DFT results

Formula & Space group & System & Method & Remark & Result & observed \\
\hline
rhombohedral perovskite CoLaO$_3$ & - & - & r2SCAN & - & density 7.405 g/cm³; mean distance to the nearest neighbour 2.024 Å; lattice constant a 5.428 Å; lattice constant c 12.96 Å; mean distance from the Co site to its 6 nearest neighbours 1.928 Å & density 7.3 g/cm³ (perovskite, from unit-cell volume), a = 5.439, c = 13.086 Å (295 K, powder XRD) \\
Mn2PtAl3 & Pmmm & spins 90° spiral & r2SCAN & doubtful: it relaxed to a cell whose proportions differ from the given one's by over 8% & volume 14 Å³/atom & - \\
rhombohedral VCr$_2$CdO$_6$ & R3 & +3% uniaxial deformation along [11$\bar{2}$0] & r2SCAN & - & volume 11 Å³/atom & - \\
rhombohedral Ni$_5$Fe$_3$ & R$\bar{3}$m & +1.6% biaxial strain parallel to (0001) & MEAM (force field) & - & energy relative to the unstrained cell 6.041 meV/atom; mean in-plane stress, positive in tension 5.115 GPa & - \\